Simulation summary

According to DFT (PBEsol), ZrHfTiPdSi4 in Pm (2/2 SL) has a mean Ti–neighbor distance (7 nearest neighbors) of 2.648 angstrom and a mean Hf–neighbor distance (7 nearest neighbors) of 2.723 angstrom.
At the DFT (PBEsol) level, ZrTaMo in Cmme (2/2 SL) shows an electronic density of states near the Fermi level (within about 0.4 eV) of 1.122 states/eV per atom.
According to DFT-LDA, ordered Zr0.5Ti0.5S2 in P-3m1 has a compression modulus of 48 GPa.
According to MACE-MPA-0 (machine-learned potential), Pb3CdTe2Se2 in Cm (1/1 SL) has a compression modulus of 39 GPa.
According to DFT (PBEsol), ordered Al0.25In0.25Ga0.5Sb in Pm (3/3 SL) has a heat of formation of -0.1 eV per atom.
According to DFT (PBEsol), Ga2Al2SiCO2 in P3m1 (1/1 SL) has a volumetric mass density of 3.928 g/cc, a mean nearest-neighbour (NN) spacing of 1.979 angstrom, a lattice parameter a of 3.356 angstrom, a unit-cell parameter c of 11.51 angstrom, a mean C–neighbor distance (4 nearest neighbors) of 1.963 angstrom and a mean Si–neighbor distance (4 nearest neighbors) of 2.435 angstrom.
At the PBE+D3(BJ) level, an atomically thin sheet of Bi2Te3 (dibismuth tritelluride) (bilayer, parallel stacking, Te above subsurface Te) shows a conduction band minimum below the vacuum level of 4.4 eV.
At the HSE06@PBE level, Ag2GaAlO4 in P-3m1 shows a computed bandgap of 2.2 eV.
At the HSE06@PBE level, GaBIn2P4 in P-4m2 (2 + 2 superlattice) shows a computed bandgap of 1.1 eV.
According to DFT (PBEsol), W6ReMo in P2/m (1/1 SL) has a volumetric mass density of 18.53 g/cc, a mean nearest-neighbour (NN) spacing of 2.709 angstrom, a unit-cell parameter c of 10.30 angstrom, a conventional unit-cell parameter β of 95.02 degrees, a mean Re–neighbor distance (8 nearest neighbors) of 2.719 angstrom and a mean Mo–neighbor distance (8 nearest neighbors) of 2.724 angstrom.
According to DFT (PBEsol), AlBNP in P3m1 has a mean atomic volume of 11 Å^3/atom.
According to PBE+D3(BJ), an atomically thin sheet of ZrS2 (zirconium disulphide) (2L, θ = 180°, S aligned over a deeper S atom) has an ionisation energy of 6.3 eV.
At the DFT (PBEsol) level, ordered Sc0.5Al0.5BN2 in P3m1 (2/2 SL) shows a heat of formation of -0.9 eV per atom.
According to rVV10, ordered W0.5Mo0.5Se2 in P-6m2 has a lattice parameter a of 3.354 angstrom, a unit-cell parameter c of 13.15 angstrom, a volumetric mass density of 7.719 g/cc, a mean nearest-neighbour (NN) spacing of 2.571 angstrom and a mean Se–neighbor distance (3 nearest neighbors) of 2.571 angstrom.
According to DFT (PBE), bct indium metal has a mean atomic volume of 28 Å^3/atom. As measured, it has a volume of 25.49 Å³/atom (diffraction).
At the DFT (PBE) level, TiSiO4 (titanium orthosilicate) in Cmmm shows a mean atomic volume of 9 Å^3/atom.
According to PBE+D3(BJ), WSTe in R3m has a mean atomic volume of 20 Å^3/atom.
According to AM05, TaSbNb2C2S2 in Pmn21 (2/2 SL) has an electronic density of states near the Fermi level (within about 0.4 eV) of 0.450 states/eV per atom.
According to DFT (PBEsol), SnCdS2 in R-3m has a mean atomic volume of 22 Å^3/atom.
According to PBE+D3(BJ), an atomically thin sheet of ordered GaTe0.5Se0.5 has a lattice parameter a of 3.933 angstrom, a mean nearest-neighbour (NN) spacing of 2.519 angstrom and a thickness t measured between outermost atomic centres of 4.919 angstrom.
At the AM05 level, FeCoB2 in Pmn21 (remark: doubtful: it includes the strain energy of another functional's geometry) shows a heat of formation of -0.4 eV per atom.
At the r2SCAN meta-GGA level, half-Heusler LuPtBi (remark: doubtful: it includes the strain energy of another functional's geometry) shows a heat of formation of -1.1 eV per atom.
According to HSE06 hybrid DFT, a sheet of GeC (two layers, turned 180°, C over Ge) has a computed bandgap of 2.6 eV.
At the DFT (PBEsol) level, GaAlAsP in Pm (3 + 3 superlattice) shows a m_h* (harmonic average over directions) of 0.254 m0.